Calculated properties

When La2Pd5PtGa [Cm, No. 8] is calculated with r2SCAN meta-GGA, the volume is 19.1 Å³/atom.
We ran HSE06 hybrid DFT on the point defect Pb(Al) in aluminum arsenide (1 in 27) (remark: doubtful: the k-mesh, or the interpolation on it, may be too coarse) and found that its calculated widest gap near the Fermi level is 0.888 eV, its net spin moment of the cell is 1 μB and its largest spin moment on one atom is 0.120 μB. Experimentally, undoped AlAs (F-43m) has a band gap of 2.16 eV.
We ran GGA-PBEsol on a (10-10) film of WTi2O6 (about 13 Å thick (on the ordered crystal's own axes), with Nb for the outermost Ti) and found that its mean distance to the nearest neighbour is 1.939 Å, its height between the outermost atoms is 11.48 Å and its distance from a replaced site to the nearest atom of the rest of the film is 1.945 Å.
When Pt2NiSi4 [R-3m, No. 166] is calculated with PET-OMat-S (machine-learned potential), the formation energy is -0.47 eV/atom.
When the (100) surface of MnNiCu2 [I-4m2] (5.4 Å film) is calculated with r2SCAN+rVV10 (remark: doubtful), the density of states within about 0.2 eV of the Fermi level is 0.476 states/eV per atom and the spin polarisation near the Fermi level is -15.30 %.
When the point defect Bi(Sn) in SnGe5Se5Te [P3m1, No. 156] (1 in 4) is calculated with HSE06 hybrid DFT (remark: doubtful), the substitution energy is 1.01 eV.
We ran GAM on a (11-20) slab of YScCTe [P63mc, No. 186] (5.5 Å film) (remark: doubtful: it includes the strain energy of another functional's geometry) and found that its surface energy is 0.85 J/m2.
We ran r2SCAN meta-GGA on the (010) surface of Ba3Au4Cu2 [C2/m] (4.6 Å film) and found that its density of states within about 0.2 eV of the Fermi level is 0.424 states/eV per atom.